| Crystal | Space group | Case | experimental value | Theory | Remark | E_vac − E_CBM [eV] |
|---|---|---|---|---|---|---|
| monoclinic HfO2(001) slab | #14 | thickness t = 5.2 Å | HfO2 (phase not stated): electron affinity 2.7 eV | HSE06@PBE | - | 2.3 |
| ferroelectric LiTaO3 | R3c | (11-20) surface, 7.7 Å film | - | DFT (PBE) | - | 4.0 |
| InGaPSb | R3m | (11-20) surface, 4.2 Å film | - | DFT (PBEsol) | - | 3.7 |
| 15R-ZnS(11-20) slab | #160 | thickness t = 7.6 Å | ZnS (zincblende, F-43m): electron affinity 3.9 eV | PBEsol+D3(BJ) | - | 3.5 |
| MgCdZnO3(11-20) slab | #156 | thickness t = 6.3 Å | - | DFT (PBE) | - | 4.2 |
| GaAl2P3 | Imm2 | (010) surface, 17.4 Å film | - | DFT (r2SCAN) | - | 4.4 |
| BiSbTe3 | #160 | nanosheet, 2-layer | - | DFT-LDA | doubtful | 4.7 |
| HfSnS4(100) slab | #4 | thickness t = 18.6 Å | - | RPBE | - | 5.7 |
| 4H-Ge | P63/mmc | (0001) surface, 6.6 Å film, hydrogen-capped | - | DFT (PBEsol) | - | 3.9 |
| SnO2 | - | (110)-oriented film, ~7 Å thick, outermost Sn replaced by Hf | - | DFT (PBE) | - | 4.4 |
| ScAlN2(110) slab | #123 | thickness t = 8.7 Å | - | DFT (r2SCAN) | - | 1.9 |
| rutile GeO2 | P42/mnm | (001) surface, 8.7 Å film | - | DFT (PBE) | - | 6.4 |
| HgZnSe2(11-20) slab | #156 | thickness t = 6.2 Å | - | DFT (PBEsol) | - | 4.2 |
| hexagonal Li3P | P63/mmc | (10-10) surface, 14.6 Å film | - | hybrid DFT (HSE06) | - | 3.3 |
| ZnSe | - | (110)-oriented film, ~8 Å thick, outermost Se replaced by S | - | revTPSS | - | 3.7 |
| SnBiSbTe4 | #160 | nanosheet, 1-layer | - | rev-vdW-DF2 | - | 4.5 |
| cotunnite-type SrH2(001) slab | - | thickness t = 14.4 Å | - | DFT (PBEsol) | - | 1.3 |
| InGaS3(001) slab | #12 | thickness t = 14.0 Å | - | r2SCAN+rVV10 | - | 5.7 |
| CuSbS2 | Pnma | (100) surface, 9.0 Å film | CuSbS2 (Pnma): electron affinity 3.43 eV (XPS) | DFT (PBEsol) | - | 4.8 |
| GaAl2Sb3(11-20) slab | #156 | thickness t = 4.4 Å | - | HSE06@PBE | - | 3.5 |
| high-temperature clinoenstatite (MgSiO3) | C2/c | (001) surface, 7.4 Å film | - | r2SCAN+rVV10 | - | 2.4 |
| MoSTe | - | nanosheet | - | DFT (PBE) | doubtful | 4.0 |
| YAl4N5(100) slab | #12 | thickness t = 17.4 Å | - | hybrid DFT (HSE06) | - | 4.7 |
| 2H-MoTe2 | P63/mmc | sheet, 1 layer | MoTe2 (P63/mmc): electron affinity 4.14 eV (film, 5.6 nm, UPS valence edge combined with the Tauc gap) | HSE06@PBE | - | 3.3 |
| MoSSe | #164 | nanosheet, 4-layer | - | LDA+SOC | - | 4.9 |
| SnSi2Ge3(100) slab | #119 | H-terminated 4.1 Å slab | - | DFT (PBE) | - | 3.2 |
| Zr2TiSe6 | - | nanosheet | - | hybrid DFT (HSE06) | - | 5.1 |
| Sn2Ge2TeSe3 | - | sheet | - | DFT (PBE) | doubtful | 3.8 |
| ZnBi2Te4 | #166 | nanosheet, 1-layer | - | rev-vdW-DF2 | - | 4.7 |
| anti-CdCl2-type Cs2O | R-3m | (11-20) surface, 10.3 Å film | Cs2O (R-3m): electron affinity 0.6 eV (approximate) | DFT-LDA | - | 1.8 |
| Cd2PI | P3m1 | (11-20) surface, 10.9 Å film | - | DFT (PBE) | - | 3.9 |
| Sn4S5Se3 | #6 | nanosheet, 1-layer | - | PBE+D3(BJ) | doubtful | 5.2 |